PET-OMAD-S (machine-learned potential) gives ScNbO4 (P-4m2) (under 20 GPa) a V/N of 9.5 A^3/atom.
Measurements on unstrained NiSi (Pnma) find a volume of 12.15 Å³/atom (diffraction). DFT (PBE) predicts that epsilon-FeSi-type NiSi (uniaxial strain ε = -4.5% along [111]) has a V/N of 11.4 A^3/atom.
SevenNet-0 (machine-learned potential) gives Ba2InNbO6 (P4/mmm) (at 6 GPa) a V/N of 14.4 A^3/atom.
PBE+U predicts that PbV2SnO7 (Ima2) has a V/N of 12.5 A^3/atom.